{"formula": "tetragonal BN2Sc", "sg": "P4/mmm", "xc": "DFT-LDA", "volume [Å³ per atom]": 8.9}
{"formula": "Ga4Sb3As", "sg": "P3m1", "xc": "PET-MAD-S 1.6 (machine-learned potential)", "energy of formation [eV per atom]": -0.25}
{"formula": "monoclinic GeO8Si2Sn", "sg": "C2", "xc": "HSE06@PBE", "computed smallest direct gap [eV]": 5.252}
{"formula": "rhombohedral Al2O6TiY", "sg": "R3", "xc": "r2SCAN meta-GGA", "net moment [μB per atom]": 0.10}
{"formula": "tetragonal F6Rb3Y", "sg": "I4/mmm", "experimental value": "volume 20.16 Å³/atom (diffraction)", "xc": "MACE-MPA-0 (machine-learned potential)", "volume [Å³ per atom]": 25.3}
{"formula": "tetragonal ClHLi2", "sg": "P4/mbm", "xc": "DFT (PBE)", "volume [Å³ per atom]": 14.0}
{"formula": "orthorhombic TaTi", "sg": "Cmmm", "xc": "DFT (PBEsol)", "volume [Å³ per atom]": 17.1}
{"formula": "rock-salt YS", "sg": "Fm-3m", "experimental value": "shear modulus 48.88 GPa (single crystal, isotropic average of ultrasonic single-crystal elastic constants), Young's modulus 125.5 GPa (single crystal, isotropic average of ultrasonic single-crystal elastic constants), C11 250 GPa, C12 20 GPa, C44 30 GPa, Poisson's ratio 0.284 (single crystal, isotropic average of ultrasonic single-crystal elastic constants)", "xc": "SevenNet-l3i5 (machine-learned potential)", "shear modulus (Hill average) [GPa]": 29.78, "Young's modulus (Hill average) [GPa]": 80.93, "elastic constant C11 [GPa]": 197.6, "elastic constant C12 [GPa]": 44.62, "elastic constant C44 [GPa]": 13.87, "Poisson's ratio (Hill average)": 0.359}
{"formula": "hexagonal AuCo4In3", "sg": "P-6m2", "case": "at p = 7.5 GPa", "xc": "r2SCAN meta-GGA", "net moment [μB per atom]": 0.93}
{"formula": "NbWMoS6", "sg": "Cm", "case": "+1.5% biaxial strain in the (010) plane", "xc": "PBE+D3(BJ)", "density of states within about 0.2 eV of the Fermi level [states/eV per atom]": 0.337, "energy relative to the unstrained cell [meV/atom]": 3.070, "mean in-plane stress, positive in tension [GPa]": 2.054}
{"formula": "trigonal CdMgO6Zn4", "sg": "P3m1", "xc": "DFT (PBE)", "hole mass (harmonic mean over directions) [m_e]": 0.519}
{"formula": "hexagonal ordered In0.5Ga0.5Te", "sg": "P-6m2", "xc": "PBE+D3(BJ)", "volume [Å³ per atom]": 32.3}
{"formula": "orthorhombic ordered Ta0.5Nb0.5P", "sg": "Imm2", "case": "under biaxial strain of -3% in the (010) plane, other dimensions fixed", "xc": "DFT (PBEsol)", "mean distance to the nearest neighbour [Å]": 2.464, "shortest distance from P to its first shell of neighbours [Å]": 2.453, "longest distance from P to its first shell of neighbours [Å]": 2.476}
{"formula": "cubic PSn", "xc": "r2SCAN meta-GGA", "density of states within about 0.2 eV of the Fermi level [states/eV per atom]": 0.304, "mean Fermi velocity [10⁵ m/s]": 14.35}
{"formula": "tetragonal O6RuSnSr2", "sg": "P4/mcc", "xc": "DFT (PBE)", "remark": "doubtful: it includes the strain energy of another functional's geometry", "energy of formation [eV per atom]": -1.97}
{"formula": "rhombohedral BiFe2O6Ti", "sg": "R3", "case": "+1.6% uniaxial deformation along [1-100]", "xc": "DFT (PBEsol)", "remark": "not the ground state", "net moment [μB per atom]": 0.90}